DFT results

tetragonal NaLi₂CuTiSe₄ in #111, -3% (001) biaxial strain, out-of-plane dimension fixed by PET-MAD-S 1.6 (machine-learned potential) -> strain energy 9.220 meV per atom, average in-plane stress (tensile positive) -2.135 GPa
orthorhombic TiTaSi₂ in #71 by DFT-PBEsol -> E_form -0.48 eV atom⁻¹
HfTi3O8 in Immm, +1.5% biaxial strain in the (001) plane by AM05 -> directionally averaged hole effective mass (harmonic mean) 2.242 m_e, strain energy 8.902 meV per atom, average in-plane stress (tensile positive) 8.611 GPa
monoclinic AgCrS₂ in #12, +2.4% (001) biaxial strain, out-of-plane dimension fixed by AM05 -> maximum atom-resolved spin moment 2.587 μ_B; vs measured: AgCrS2 (R3m): ordered moment = 2.66 μB (for Cr, at 1.5 K, by neutron diffraction, on a powder)
monoclinic PtPd₄NiSi₃ in #6 by WC -> mean density of states in a window of roughly ±0.2 eV centred on EF 0.244 states/eV per atom
tetragonal Ca₄PSbO in #107, biaxially strained by +0.8% in the (001) plane by DFT-PBEsol -> calculated band gap Eg 1.09 eV
monoclinic Hf₅As₅O₂ in #12 by WC (remark: doubtful: it includes the strain energy of another functional's geometry) -> E_form -1.43 eV atom⁻¹
tetragonal Ba₂ZrTaO₆ in #123, -2% uniaxial deformation along [100] by DFT-PBEsol -> volume 13.9 Å³/atom
rhombohedral NaLiNb₂O₆ in #146, biaxially strained by +2% in the (112̄0) plane by PET-OMat-S (machine-learned potential) -> strain energy 4.537 meV per atom, average in-plane stress (tensile positive) 2.796 GPa
orthorhombic ZrTaSiGe in #25, at 16 gigapascals by MS2 -> mean density of states in a window of roughly ±0.2 eV centred on EF 0.409 states/eV per atom
trigonal ScBN₂ in #156 by DFT (LDA) -> mean density of states in a window of roughly ±0.2 eV centred on EF 0.120 states/eV per atom
Co3Pd3In2Bi2 in Pmm2 by PET-OMat-S (machine-learned potential) -> E_form 0.07 eV atom⁻¹